Calculated properties

With PET-OMat-S (machine-learned potential), we obtain for monoclinic Ni-Cu-Zn compound Ni₂CuZn (C2/m) a formation energy of -0.09 eV/atom.
Calculations on monoclinic ordered BaMg₀.₅Cd₀.₅ZnSe₃ (C2/m) with SOGGA yield a formation energy of -1.15 eV/atom.
Calculations on monoclinic Cu₂InScO₄ (copper indium scandium oxide) (P2/m) with r2SCAN yield a formation energy of -1.97 eV/atom.
Calculations on orthorhombic Y-Pd-Sn compound Y₂PdSn (Amm2) with HSE06 yield a formation energy of -0.96 eV/atom.
Calculations on monoclinic Na₂MgZrTe₄ (sodium magnesium zirconium telluride) (P2/m) with r2SCAN yield a formation energy of -1.10 eV/atom.
Calculations on hexagonal NaBeP (sodium beryllium phosphide) (P6̄m2) with RPA@r2SCAN yield a formation energy of -0.60 eV/atom.
With PBEsol, we obtain for rhombohedral LaCoO₃ a formation energy of -2.32 eV/atom. As measured, it has a formation enthalpy of -1232 kJ/mol (powder, 298.15 K, acid solution calorimetry).
Calculations on orthorhombic Ti-Nb-Ru-Ga compound TiNbRu₃Ga (Amm2) with r2SCAN yield a formation energy of -0.61 eV/atom.
Calculations on cubic Sc-Zr-Ir compound ScZrIr₂ (Fm3̄m) with PBEsol yield a formation energy of -0.90 eV/atom.
With LDA, we obtain for monoclinic Li₂ZnGeS₂Se₂ (C2) a formation energy of -0.85 eV/atom.
With RPA@r2SCAN, we obtain for HfRuIrIn (F-43m) a formation energy of -0.68 eV/atom.
With PET-MAD-S 1.6 (machine-learned potential), we obtain for tetragonal InGa₆Sb₇ (indium gallium antimonide) (I4̄m2) a formation energy of -0.23 eV/atom.